Calculated properties

| crystal | space group | method | remark | formation energy [eV per atom] | experiment |
|---|---|---|---|---|---|
| Mn$_{2}$CuAs$_{2}$O$_{8}$ | P-1 | DFT-PBEsol | - | -1.24 | - |
| Mo$_{4}$Ni$_{3}$ | P6/mmm | DFT-HSE06 | - | 0.20 | - |
| Rh4Co5 | I4/mmm | WC | doubtful: it includes the strain energy of another functional's geometry | 0.07 | - |
| MgSc$_{6}$Cu$_{5}$ | Cmmm | DFT-PBEsol | - | -0.20 | - |
| Sc$_{3}$Hf$_{3}$MnSe$_{2}$ | P-62m | SCAN+rVV10 | doubtful: it includes the strain energy of another functional's geometry | -0.72 | - |
| RaPtBr$_{6}$ | R-3m | DFT-r2SCAN | - | -1.28 | - |
| Ca$_{3}$Lu$_{4}$O$_{9}$ | R3 | DFT-HSE06 | - | -3.34 | - |
| Ni$_{3}$Cu$_{5}$ | Cmmm | AM05 | doubtful: it includes the strain energy of another functional's geometry | 0.03 | - |
| MgSbSe$_{2}$Br | C2/m | DFT-PBEsol | - | -0.87 | - |
| ScZn$_{2}$ | P6/mmm | DFT-PBEsol | - | -0.38 | - |
| ZrPd$_{3}$ | I4/mmm | DFT-r2SCAN | - | -0.80 | ZrPd3 (P63/mmc): formation enthalpy -338 kJ/mol, or -0.875 eV per atom |
| Sc$_{3}$Hf$_{2}$NbN$_{6}$ | C2/m | r2SCAN+D3(BJ) | doubtful: it includes the strain energy of another functional's geometry | -2.07 | - |
| In4P2AsSb | P3m1 | r2SCAN+SOC | doubtful: it includes the strain energy of another functional's geometry | -0.30 | - |
| PtCu$_{4}$Ga | P-3m1 | MACE-MPA-0 (machine-learned potential) | - | -0.16 | - |
| La3MoW2N6 | C2/m | PET-OMAD-S (machine-learned potential) | - | -0.95 | - |
| LuTlPo$_{2}$ | R-3m | PET-MAD-S 1.6 (machine-learned potential) | - | -0.89 | - |
| Fe2NiTe2 | Ibam | HSE06+D3(BJ) | doubtful: it includes the strain energy of another functional's geometry | -0.19 | - |
| CaZrAs2O8 | C2/m | DFT-HSE06 | - | -2.28 | - |
| Ba$_{3}$Pd$_{2}$Cu$_{2}$ | C2/m | DFT-r2SCAN | - | -0.32 | - |
| CaMgAu$_{5}$ | I-4m2 | BEEF-vdW | - | -0.53 | - |
| AlGaSbAs | Cmmm | DFT-r2SCAN | - | -0.28 | - |
| Zr$_{6}$N$_{5}$ | C2/m | DFT-r2SCAN | - | -1.80 | - |
| alpha-CuAlBr$_{4}$ | - | DFT-HSE06 | - | -1.09 | - |
| Ca$_{3}$Ni$_{2}$Ga$_{3}$ | C2/m | MACE-MPA-0 (machine-learned potential) | - | -0.42 | - |
| Na$_{2}$MoCl$_{4}$F$_{2}$ | C2/m | DFT-PBEsol | - | -1.74 | - |
| La3B2N4 | Immm | N12 | doubtful: it includes the strain energy of another functional's geometry | -1.28 | - |
| W$_{4}$Te$_{7}$S | Pm | rVV10 | - | -0.06 | - |
| Ca$_{2}$H$_{3}$F | Pmc2$_{1}$ | DFT-r2SCAN | - | -1.54 | - |
| BaSrAl$_{2}$ | Cmcm | DFT-r2SCAN | doubtful: it includes the strain energy of another functional's geometry | -0.24 | - |
| InAl3P2Sb2 | R3m | DFT-HSE06 | - | -0.38 | - |
| Cd$_{3}$ZnSSe$_{3}$ | Amm2 | BEEF-vdW | - | -0.63 | - |
| Zr$_{2}$V$_{3}$IrGa$_{2}$ | Imm2 | DFT-PBEsol | - | -0.20 | - |